Computed values

vdW-DF2 run on Sr2NiI (#11), using the Sr2PtI cell parameters finished: near-Fermi-level density of states (DOS, window half-width ≈ 0.2 eV) = 0.533 states/eV per atom
GGA-PBEsol run on PbTe (#194), +2% [0001] uniaxial strain, lateral dimensions fixed (remark: doubtful: the gap is so narrow that the bands may be crossed or inverted) finished: calculated minimum direct energy gap = 0.144 eV; vs measured: unstrained PbTe (rocksalt, Fm-3m): smallest direct gap 0.32 eV (300 K, direct)
bond-order (force field) run on ZnTe (#181), pressurized to 2 GPa (remark: doubtful: it relaxed to a cell whose proportions differ from the given one's by over 8%) finished: cell volume per atom = 24 A^3/atom; vs measured: ZnTe (F-43m) at ambient pressure: volume 28.22 Å³/atom (diffraction)
r²SCAN run on WC-type RuB finished: lattice constant a = 2.859 angstrom, unit cell dimension c = 2.847 angstrom, D_calc = 9.216 g/cc, ⟨dNN⟩ = 2.180 angstrom, shortest B nearest-neighbour distance = 2.180 angstrom, maximum first-shell B–neighbour separation r_max = 2.180 angstrom; vs measured: a = 2.852, c = 2.855 Å (WC type)
GGA-PBEsol run on YAuO2 (#194), -0.5% biaxial strain parallel to (0001) (remark: doubtful: the run may have ended in a false, metastable or unconverged electronic or spin state) finished: mean clamped-ion dielectric constant = 5.739
GGA-PBEsol run on Ba2ZnAg3Sn4 (#115), using the Ba2MgAg3Sn4 cell parameters finished: near-Fermi-level density of states (DOS, window half-width ≈ 0.2 eV) = 0.437 states/eV per atom
HSE run on GeGaF5 (#15) finished: strong-absorption onset (α = 10 μm⁻¹) = 5.850 eV, optical reflectivity at a wavelength of 589 nm = 5.748 %, refractive index at 589 nm = 1.631, extinction coefficient at 589 nm = 0.000, refractive index at 193 nm = 2.061, extinction coefficient at 193 nm = 0.776
r²SCAN+rVV10 run on HfZrPtSe6 (#8) finished: compression modulus = 34 GPa
HSE run on α-Si3N4 (P31c) finished: calculated bandgap = 6.2 eV; vs measured: optical gap 5.6 eV (powder, diffuse reflectance edge)
r²SCAN run on Ca4Au2O (#11) finished: D_calc = 5.152 g/cc, ⟨dNN⟩ = 2.431 angstrom, lattice constant a = 6.717 angstrom, lattice parameter b = 6.965 angstrom, unit cell dimension c = 8.239 angstrom, conventional unit-cell parameter β = 107.5 degrees
r²SCAN run on Hf3S4Se2, sheet finished: ionization energy = 6.1 eV
HSE run on Sn3Te4 (#166), +1.5% biaxial strain in (0001), no Poisson relaxation finished: calculated bandgap = 0.0 eV
r²SCAN+rVV10 run on Lu2Ge2O5 (#164), using the Sc2Ge2O5 cell parameters finished: hole effective mass (harmonic mean over directions) = 1.145 m0, median energy of optical excitations = 5.292 eV
HISS run on Hf2ZrVN4 (#47) finished: net magnetization = 0.3 μ_B/atom
HSE12s run on Sr2CaRuO6 (#87), -1.6% biaxial strain parallel to (001) finished: maximum site-projected spin moment = 1.232 μ_B, E_strain = 5.273 meV/atom, mean in-plane stress (negative in compression) = -4.065 GPa
r²SCAN run on Ag3AsO4 (P-43n), -3% biaxial strain in the (001) plane, other dimensions held finished: ⟨dNN⟩ = 1.925 angstrom, shortest O nearest-neighbour distance = 1.702 angstrom, maximum first-shell O–neighbour separation r_max = 1.702 angstrom
r²SCAN run on Tl3AsTe3 (#160) finished: cell volume per atom = 35 A^3/atom
HSE run on La4Au3Ag (#25) finished: calculated bandgap = 0.0 eV
HISS run on Co3CuIn4 (#156) finished: net magnetization = 0.8 μ_B/atom
GGA-PBEsol run on Ti3Fe2Pt (#123) (remark: without LO-TO splitting) finished: highest Γ-point phonon frequency = 336 cm^-1
r²SCAN run on W2Ru2Cu3Ni (#8) finished: near-Fermi-level density of states (DOS, window half-width ≈ 0.4 eV) = 0.703 states/eV per atom, ΔE relative to the Fmmm configuration = -2.648 meV/atom
LAK run on Mo2C (#162) (remark: doubtful: it includes the strain energy of another functional's geometry) finished: ΔHf = -0.1 eV/atom; vs measured: Mo2C (cph metal sublattice): formation enthalpy -46 kJ/mol, or -0.16 eV/atom (298 K)
HSE06+D3 run on C4H5BrClN3 (#2), +4.5% biaxial strain in (001), no Poisson relaxation finished: calculated bandgap = 3.7 eV
optPBE-vdW run on Li2RuBr6 (R-3) finished: net magnetization = 0.2 μ_B/atom